{"compound": "K3Sb2Cl9", "space_group": "P321", "system": "+3% biaxial strain in the (0001) plane", "method": "HSE06@PBE", "calculated E_gap [eV]": 3.30}
{"compound": "LuInGa2O6 (lutetium indium gallium oxide)", "space_group": "R3, #146", "method": "MACE-MPA-0 (machine-learned potential)", "minimum optical phonon frequency ω_min at the Γ point (imaginary modes negative) [cm⁻¹]": 125.3}
{"compound": "tetragonal CsO2", "method": "DFT (PBEsol)", "N(E) within ~0.2 eV of EF [states/eV per atom]": 2.098, "average Fermi velocity [10⁵ m/s]": 0.979}
{"compound": "Pt-Hg-Sn compound Pt6HgSn", "space_group": "R-3m, #166", "method": "DFT (PBEsol)", "theoretical density [g/cm³]": 19.00, "⟨dNN⟩ [Å]": 2.708, "a-axis length [Å]": 4.516, "lattice constant c [Å]": 22.12, "avg. 1NN shell distance (Pt site) [Å]": 2.843}
{"compound": "TlCl (thallium chloride)", "space_group": "Cmcm, #63", "system": "+0.5% isotropic strain within the (100) plane", "method": "DFT (PBEsol)", "remark": "without LO-TO splitting", "highest phonon wavenumber at q = 0 (without LO–TO splitting) [cm⁻¹]": 108}
{"compound": "ordered LiTa0.5Nb0.5Se3", "space_group": "R3, #146", "method": "GW (G0W0 from PBE)", "calculated direct gap Eg,dir [eV]": 0.850}
{"compound": "Rb2HgF4", "space_group": "I4/mmm", "system": "at 1.5 GPa", "method": "DFT (r2SCAN)", "conduction-band effective mass [m_0]": 0.61}
{"compound": "LiFePO4", "space_group": "Pnma", "method": "DFT (LDA)", "remark": "not the ground state", "highest spin magnetic moment among all atomic sites [μ_B]": 3.570, "experiment": "ordered moment = 3.93 μB (olivine, single crystal, for Fe, 10 K, single-crystal neutron diffraction)"}
{"compound": "ScIn3N4", "space_group": "P3m1", "system": "+1.6% biaxial strain in the (0001) plane, other dimensions held", "method": "hybrid DFT (HSE06)", "calculated direct gap Eg,dir [eV]": 1.483}
{"compound": "NaAlGe (sodium aluminum germanide)", "space_group": "F-43m, #216", "method": "DFT (LDA)", "ν_VRH": 0.216, "longitudinal wave velocity of the polycrystalline aggregate [km s⁻¹]": 5.514, "polycrystalline shear wave velocity [km s⁻¹]": 3.320, "θD from the mean sound velocity [K]": 400.7}
{"compound": "Ge1 Si1 Ti1", "space_group": "F222, #22", "method": "DFT (LDA)", "N(E) within ~0.2 eV of EF [states/eV per atom]": 0.363}
{"compound": "Al2 C1 N1 Zr4", "space_group": "P-31m, #162", "method": "PET-OMat-S (machine-learned potential)", "VRH shear modulus G [GPa]": 84.56, "E_VRH [GPa]": 206.7, "highest Gamma-point phonon wavenumber of the calculated cell [cm⁻¹]": 581.5, "relative energy E_rel (reference: P-3m1 ordering) [meV atom⁻¹]": -17.37}
{"compound": "MgCo2O4 (magnesium cobalt oxide)", "space_group": "Pmmn, #59", "method": "DFT (r2SCAN)", "B0 [GPa]": 176}
{"compound": "Ge1 Nb2 O8 Ta1", "space_group": "Pmm2, #25", "system": "under 2 GPa", "method": "DFT (PBEsol)", "cell volume per atom [Å3/atom]": 10.4}
{"compound": "Mg3SSeTe", "space_group": "P3m1", "method": "SevenNet-0 (machine-learned potential)", "cell volume per atom [Å3/atom]": 27.9}
{"compound": "FeNiB (iron nickel boride)", "space_group": "Fmmm, #69", "system": "-3% biaxial strain in (010), no Poisson relaxation", "method": "WC", "N(E) within ~0.2 eV of EF [states/eV per atom]": 0.875, "spin polarization around the Fermi energy [%]": -8.10, "highest spin magnetic moment among all atomic sites [μ_B]": 1.500}
{"compound": "ZrSn2PtSe8 (zirconium tin platinum selenide)", "space_group": "C2/m, #12", "system": "[001], [010] shear strain component = +1.5%", "method": "PET-OMat-S (machine-learned potential)", "strain energy per atom [meV atom⁻¹]": 0.230, "shearing stress (τ) [GPa]": 0.192}
{"compound": "cubic perovskite SrSnO3", "system": "under 7.5 GPa", "method": "DFT (r2SCAN)", "remark": "doubtful", "hole eff. mass (directional harmonic avg.) [m_0]": 1.031}
{"compound": "HfPt2CoSi4 (hafnium platinum cobalt silicide)", "space_group": "Pm, #6", "method": "LAK", "cell volume per atom [Å3/atom]": 15.5}
{"compound": "Ta2O5 (tantalum oxide)", "space_group": "Pmmn, #59", "method": "mBJ", "hole eff. mass (directional harmonic avg.) [m_0]": 2.843}
{"compound": "ordered CuIn0.5Ga0.5O2", "space_group": "P2/m, #10", "method": "DFT (LDA)", "cell volume per atom [Å3/atom]": 11.9}
{"compound": "Li2AgP (lithium silver phosphide)", "space_group": "P6_3/mmc, #194", "system": "under 4.5 GPa", "method": "DFT (r2SCAN)", "a-axis length [Å]": 4.251, "lattice constant c [Å]": 7.359, "theoretical density [g/cm³]": 4.404, "⟨dNN⟩ [Å]": 2.443, "minimum first-shell distance around Ag [Å]": 2.454, "largest Ag–ligand distance in the first coordination shell [Å]": 2.750}
{"compound": "CuSnAlAs2 (copper tin aluminum arsenide)", "space_group": "Pmmm, #47", "method": "DFT (PBE)", "cell volume per atom [Å3/atom]": 23.6}
{"compound": "LiScCu2O4 (lithium scandium copper oxide)", "space_group": "P4/mmm, #123", "method": "AM05", "remark": "doubtful: it includes the strain energy of another functional's geometry", "formation energy per atom [eV atom⁻¹]": -1.56}